Al1 K1 S1 Se1 [P-1, #2], P-1-type order, 43% pairs of dissimilar atoms
functional: PET-OMAD-S (machine-learned potential)
volume: 27.7 Å³/atom

TaB [Fm-3m]
functional: TPSS
volume: 12.0 Å³/atom
experiment: TaB (Cmcm): volume 11.21 Å³/atom (diffraction)

Co7Ni2Cu [P3m1]
functional: SevenNet-l3i5 (machine-learned potential)
VRH shear modulus G: 67.18 GPa
E_VRH: 178.3 GPa
elastic constant C11: 263.9 GPa
elastic constant C12: 150.1 GPa
elastic constant C13: 95.18 GPa
elastic constant C33: 337.0 GPa

Al1 Ga3 N4 [Pmm2, #25]
functional: DFT (r2SCAN)
polycrystalline shear wave velocity: 4.616 km/s
Debye temperature from elastic constants: 683.0 K